First-principles data

Al₂BiTe₂ in P3̄m1, trigonal was studied in r²SCAN+D4, where its volume equals 33.2 Å³/atom.
Within DFT-PBE, BLuPt in Pnma, orthorhombic is found to have a ρ_calc of 13.94 g/cc, an E_compound − E_competing phases of 266 meV/atom, an energy of cohesion of 6.00 eV atom⁻¹ and a Fermi-level density of states of 0.48 per eV per atom.
Pb4MgIn2O8 in P-1 was studied in DFT (r2SCAN), where its total (electronic + ionic) dielectric constant equals 17.4.
AlAu₂Th₂ in P4/mbm, tetragonal was studied in DFT (r2SCAN), where its net magnetic moment μ equals 0.00 Bohr magnetons per atom.
Within DFT (r2SCAN), INSr₂ in R3̄m, rhombohedral is found to have a r2SCAN-calculated ε_inf of 5.04.
orthorhombic perovskite ErO₃Rh was studied in DFT (r2SCAN), where its volume equals 11.1 Å³/atom.
Within r²SCAN+rVV10, KMo2TcTe3 in Pm is found to have an enthalpy of formation of -0.51 eV atom⁻¹.
Within DFT (r2SCAN), B2 RuSc in Pm3̄m, cubic is found to have an enthalpy of formation of -0.56 eV atom⁻¹. As measured, it has a formation enthalpy of -89 kJ/mol, or -0.4612 eV/atom (powder, direct synthesis calorimetry).
C₂K₂O₆Zn in P4̄, tetragonal was studied in DFT (r2SCAN), where its net magnetic moment μ equals 0.00 Bohr magnetons per atom.
LuCuTe2 in Pnma was studied in hybrid DFT (HSE06), where its calculated band gap Eg equals 1.14 eV.
Within DFT (r2SCAN), Tl3Se2 in R-3m is found to have an enthalpy of formation of -0.40 eV atom⁻¹.
NPZr₂ in P6₃/mmc, hexagonal was studied in PET-MAD, where its isochore slope dP/dT at 300 K computed with a machine-learned force field equals 4.05 MPa/K.
AuBaIn₃ in I4mm, tetragonal was studied in phonons alone in r²SCAN, at 300 K, where its electron mean free path λ at 300 K (r2SCAN) equals 9.7 nm.
In₂Li₃Sn in P3̄m1, trigonal was studied in DFT (r2SCAN), where its enthalpy of formation equals -0.34 eV atom⁻¹.
Within rev-vdW-DF2, Zn2P2Se6 in P-31m is found to have a net magnetic moment μ of 0.00 Bohr magnetons per atom.
Within DFT (r2SCAN), ThCr2Si2-type KNi₂Se₂ is found to have a width of the transparency window above the lowest plasmon of 0.71 eV, a hyperbolic bandwidth of 0.25 eV, a C* value in CIELAB colour space of 14, a color coordinate L* of 64, a color coordinate a* of -13 and a b* (yellowness/blueness) of -4.
CaBN in Cmcm was studied in DFT (r2SCAN), where its net magnetic moment μ equals 0.00 Bohr magnetons per atom.
Within hybrid DFT (HSE06), AgBiO₆Ti₂ in R3, rhombohedral is found to have a calculated smallest direct gap of 3.80 eV.
Br₂Ge₂I₅La₆ in C2/m, monoclinic was studied in r²SCAN+rVV10, where its enthalpy of formation equals -1.59 eV atom⁻¹.
VO2F in P21 was studied in r²SCAN+rVV10, where its total (electronic + ionic) dielectric constant equals 18.1.
Within r²SCAN+rVV10, CdIn₂Te₄ in I4/m, tetragonal is found to have a ρ_calc of 5.81 g/cc, an E_compound − E_competing phases of 100 meV/atom and an energy of cohesion of 2.75 eV atom⁻¹. As measured, CdIn2Te4 (defect chalcopyrite, I-4) has a density of 5.9 g/cm³.
HN₃W₂ in P6₃/mmc, hexagonal was studied in r²SCAN with spin-orbit coupling, where its minimum absolute energy difference ΔE between a Weyl/Dirac point and EF calculated with r²SCAN equals 0.04 eV and its momentum-space distance between the Weyl points closest to the Fermi energy, calculated with r2SCAN equals 0.00 Å⁻¹.
Na7Ca5O4 in R-3m was studied in DFT (r2SCAN), where its net magnetic moment μ equals 0.00 Bohr magnetons per atom.
Within DFT (r2SCAN), Cu₂Si₂Y in I4/mmm, tetragonal is found to have a volume of 15.6 Å³/atom.
Within DFT-PBEsol, CuRbTe in P6₃/mmc, hexagonal is found to have a PBEsol (∂P/∂T)_V at 300 K of 1.86 MPa/K and an isentropic temperature-pressure coefficient (PBEsol, 300 K) of 14.1 K/GPa.
Within DFT (r2SCAN), ZrOF₂·6H₂O in P2/m, monoclinic is found to have a ρ_calc of 2.00 g/cc, an E_compound − E_competing phases of 30 meV/atom and an energy of cohesion of 4.06 eV atom⁻¹.
Within r²SCAN+rVV10, ordered Rb₀.₅Li₀.₅Cl in P4/nmm, tetragonal is found to have a ρ_calc of 2.68 g/cc, an E_compound − E_competing phases of 0 meV/atom and an energy of cohesion of 3.47 eV atom⁻¹.
Within r²SCAN, with a core hole, HoAu4 in I4/m is found to have an average Au 4f7/2 binding energy (core-hole method) of 84.36 eV and a site-to-site spread in Au 4f7/2 binding energy (max − min) of 0.00 eV.
Within linear response in PBEsol, LiScSi in P4/nmm, tetragonal is found to have an electron-phonon interaction constant λ of 0.18.
YGaGe in I41md was studied in DFT (r2SCAN), where its hyperbolic bandwidth equals 0.00 eV, its C* value in CIELAB colour space equals 7, its color coordinate L* equals 78, its color coordinate a* equals 0.00, its b* (yellowness/blueness) equals 7 and its lowest plasma energy ħω_p over all polarisations equals 2.80 eV.
Within r²SCAN, from the optical spectrum, Ba₂O₆TeTl in Fm3̄m, cubic is found to have a plasma frequency of the Drude term of 3.13 eV.
Within DFT (r2SCAN), OsPS in P21/c is found to have an electronic part of the relative permittivity (εel) of 15.14, a lowest optical phonon frequency ω_opt(Γ) of 148 cm-1, a maximum phonon frequency ω_max at Γ (with NAC) of 513 cm-1 and a reciprocal effective permittivity for polarons (1/ε∞ − 1/ε0) of 0.0183.